Simulation summary

AsB₃InN₃ (R3m); DFT (LDA); mean density of states in a window of roughly ±0.2 eV centred on EF 0.097 states/eV per atom
CoMo₃ (Pm3̄n); PBEsol+SOC; mean density of states in a window of roughly ±0.4 eV centred on EF 1.146 states/eV per atom; maximum local spin moment 1.010 μB; largest absolute orbital contribution to an atom's magnetic moment 0.080 μB
Sc3Y2Al2N7 (R-3m); DFT (r2SCAN); volume per atom 11.4 Å³/atom
AgSScSe (R3m); hybrid DFT (HSE06); lattice constant a 3.863 Å; lattice constant c 20.89 Å; crystal density 4.867 g/cm³; average nearest-neighbor distance ⟨dNN⟩ 2.553 Å
AgGaTe2 (I-42d); DFT-PBEsol; volume per atom 29.8 Å³/atom [lab value: volume 29.51 Å³/atom (diffraction)]
GeK₃Se₃ (C2/m), under biaxial strain of -3.6% in the (010) plane, other dimensions fixed; DFT-PBEsol; εs 8.4
ordered TlGaS₁.₅Se₀.₅ (R3m); rVV10; volume per atom 26.5 Å³/atom
tetragonal O₃SrTi (I4/mcm), shear strain of +2.4% between the [110] and [001] directions; hybrid DFT (HSE06); calculated energy band gap 3.35 eV [lab value: unstrained O3SrTi (perovskite, I4/mcm): band gap 3.22 eV (single crystal, 8 K, photoluminescence)]
ordered YClI₁.₅Br₀.₅ (P1); r2SCAN+D3(BJ); E_f -2.24 eV per atom
ordered CaS₀.₅Se₀.₅ (P4/mmm), under biaxial strain of +1.5% in the (001) plane, other dimensions fixed; LAK; calculated energy band gap 2.99 eV
La₄Lu₂O₉ (P3m1); DFT-PBEsol; lowest zone-centre optic mode frequency (negative when imaginary) 46.73 1/cm; average ε∞ 4.830; average κL at 300 K 2.183 W/m-K; κL (⊥ c, 300 K) 2.351 W/m-K; lattice contribution to the c-axis thermal conductivity at 300 K 1.846 W/m-K; average κL at 300 K (isotopically pure) 2.183 W/m-K
Ca₃O₉Sc₄ (R3), with the lattice vectors of Sr₃Sc₄O₉; hybrid DFT (HSE06); calculated energy band gap 5.54 eV
chalcopyrite As₂GeMg, external pressure of 4.5 GPa; DFT (r2SCAN) (remark: without LO-TO splitting); top zone-centre optical mode 322 1/cm
TiCu2Ga (P4/mmm); HSEsol (remark: doubtful: it relaxed to a cell whose proportions differ from the given one's by over 8%; without LO-TO splitting); top zone-centre optical mode 300 1/cm
Al₂MgSe₄ (I4̄2m), biaxial ε∥ = +1.5%, (001) plane; hybrid DFT (HSE06); volume per atom 25.8 Å³/atom
BHf₂Te (R3̄m); PET-OMat-S (machine-learned potential) (remark: without LO-TO splitting); top zone-centre optical mode 530 1/cm
NbS₂Se₄Sn₂ (P3m1); TASK; mean density of states in a window of roughly ±0.2 eV centred on EF 0.253 states/eV per atom
LaAuGa2Al4 (P4/mmm); WC; mean density of states in a window of roughly ±0.2 eV centred on EF 0.245 states/eV per atom
Se₂SnTa (P6̄m2), -1.5% strain applied along the [11̄00] axis; rev-vdW-DF2 (remark: without LO-TO splitting); top zone-centre optical mode 277 1/cm
löllingite (As₂Fe), external pressure of 8 GPa; DFT (r2SCAN); volume per atom 14.3 Å³/atom [lab value: As2Fe (Pnnm) at ambient pressure: volume 15.23 Å³/atom (diffraction)]
Pt₂Ta (Cmcm); r2SCAN+SOC; E_f -0.79 eV per atom
Mg₄PdSn (I422), with the lattice vectors of Mg₄PdAl; PET-OMat-S (machine-learned potential); lowest zone-centre optic mode frequency (negative when imaginary) 63.27 1/cm
CsRb2Au3Bi2 (R-3m); LAK; E_f -0.54 eV per atom
SnBiTe3 (R-3); r2SCAN+D3(BJ)-ATM; volume per atom 36.1 Å³/atom
ordered InTe₀.₅Se₀.₅ (Cm); GW (G0W0@r2SCAN); calculated energy band gap 1.23 eV
LaGdCo6B4 (P6/mmm); BEEF-vdW; magnetic moment per atom 0.58 Bohr magnetons per atom
F₈Pb₂Ti (C2/m), with the lattice vectors of Sn₂TiF₈; HSE06+BSE; ground-state direct-exciton binding energy 1.065 eV; energy of the lowest optically active exciton 3.234 eV; n at 589 nm including e–h interaction 1.895
TaZr₅ (P6̄2m), with the lattice vectors of Ti₅Ta; OFR2 (remark: doubtful); mean density of states in a window of roughly ±0.2 eV centred on EF 1.180 states/eV per atom
AgPt₅ (P4/mmm), with the lattice vectors of AgAl₅; DFT-PBEsol; mean density of states in a window of roughly ±0.2 eV centred on EF 1.468 states/eV per atom; free-carrier plasma energy averaged over all directions 5.258 eV; ħω_p,ab 5.765 eV; intraband plasma energy for polarisation parallel to the c axis 4.058 eV; ρ0λ averaged over transport directions 7.456 10⁻¹⁶ Ω m²; in-plane ρ0 × λ (⊥ c) 5.919 10⁻¹⁶ Ω m²
As₃Ga₃InN (Pm); SevenNet-0 (machine-learned potential); E_f -0.14 eV per atom
F₄La₂Se₂Sr (I4/mmm); DFT-PBEsol; direction-averaged hole mass mh (harmonic mean) 0.529 m0; G_VRH 43.47 GPa; Hill Young's modulus EH 111.5 GPa; stiffness matrix element C11 144.3 GPa; stiffness matrix element C12 56.70 GPa
BBaCuSe₃ (C2/m), external pressure of 6 GPa; hybrid DFT (HSE06); lattice constant a 11.29 Å; lattice parameter b 6.731 Å; lattice constant c 7.838 Å; crystal density 5.746 g/cm³; average nearest-neighbor distance ⟨dNN⟩ 2.204 Å